Simulation summary

* Y3GeN (space group Pm-3m, No. 221): r2SCAN meta-GGA volume 21 Å³/atom
* Ba2CoZnSe6 (space group Fm-3m, No. 225): r2SCAN meta-GGA volume 25 Å³/atom
* spinel Ge2SiN4, -0.75% biaxial strain in the (001) plane: DFT-LDA volume 9 Å³/atom
* BaNa6As (space group R-3m, No. 166): WC volume 33 Å³/atom
* C16H4Cl4N4 (space group P-1), at 4 GPa: DFT-LDA (remark: doubtful) directionally averaged hole effective mass (harmonic mean) 1.487 m0
* Mn15Co (space group Cmmm, No. 65): GGA-PBEsol (remark: doubtful) E_f 0.0 eV per atom
* C5H10N10O2 (space group P-1, No. 2): r2SCAN+D3(BJ)-ATM volume 10 Å³/atom [expt.: volume 10.41 Å³/atom (100 K, diffraction)]
* Au2Sn3 (space group P63/mmc, No. 194): r2SCAN meta-GGA volume 24 Å³/atom
* Sr3MnN3 (space group Cmcm): r2SCAN meta-GGA magnetization M 0.0 μ_B/atom
* ordered Mg0.75Zn0.25Se0.75Te0.25 (space group Pmm2, No. 25): GGA-PBEsol volumetric mass density 3.905 g/cm^3, mean NN distance 2.559 Å, unit-cell parameter a 4.210 Å, cell parameter along the b axis 4.249 Å, cell length c 11.95 Å, average of the 4 shortest interatomic distances from the Mg site 2.604 Å
* Ag2CoSnS4 (space group I-42m): PET-OMat-S (machine-learned potential) E_f -0.2 eV per atom
* C20H16Br2 (space group P-1, No. 2), -1.5% biaxial strain in the (001) plane: HSE06+D3 calculated direct gap Eg,dir 4.348 eV, E_strain 0.466 meV per atom, half-trace of the in-plane stress tensor (compression negative) -0.281 GPa
* Pd5GaP (space group P4/mmm, No. 123): GGA-PBEsol c33 296.3 GPa, c44 72.33 GPa, isotropic Poisson ratio (VRH) 0.329, longitudinal acoustic velocity (polycrystalline average) 5.314 km s⁻¹, vt (polycrystal) 2.682 km s⁻¹, elastic Debye temperature θD 367.4 K
* Mo3Pd2 (space group I4/mmm): DFT-LDA (remark: doubtful: it includes the strain energy of another functional's geometry) E_f 0.0 eV per atom
* Ti2FePd9 (space group P4/mmm): GGA-PBEsol (remark: without LO-TO splitting) highest phonon wavenumber at q = 0 (without LO–TO splitting) 245 1/cm
* Ir4CuAuZn6 (space group C2/m), C2/m order: r2SCAN meta-GGA (remark: doubtful) N(E) within ~0.4 eV of EF 0.231 states/eV per atom
* Ni7Cu2 (space group C2/m, No. 12), on the lattice of Pd7Cu2: GGA-PBEsol magnetization M 0.5 μ_B/atom
* ordered Ga0.25Al0.75As (space group R3m, No. 160), -1% biaxial strain in the (0001) plane: GGA-PBEsol calculated direct gap Eg,dir 1.250 eV [expt.: unstrained Ga0.25Al0.75As (alloy, F-43m): smallest direct gap 2.42 eV (300 K, Schottky barrier photoresponse)]
* Mn2Pt3Al (space group P4mm): mBEEF magnetization M 1.3 μ_B/atom
* InAl2B2Sb4P (space group Imm2, No. 44): GGA-PBEsol (remark: doubtful) me* 0.31 m0
* ordered W0.5Mo0.5VSe4 (space group Cm, No. 8): rev-vdW-DF2 volume 20 Å³/atom
* GeIn4STe6 (space group P-3m1), -1% biaxial strain in the (0001) plane: HSE06 hybrid DFT N(E) within ~0.4 eV of EF 0.157 states/eV per atom
* CdSc2Zr (space group P4/mmm): GGA-PBEsol (remark: doubtful) Fermi-surface average of vF 2.319 10⁵ m/s
* Rh3Zn2In (space group P4/mmm): HSE06 hybrid DFT (remark: without LO-TO splitting) highest phonon wavenumber at q = 0 (without LO–TO splitting) 219 1/cm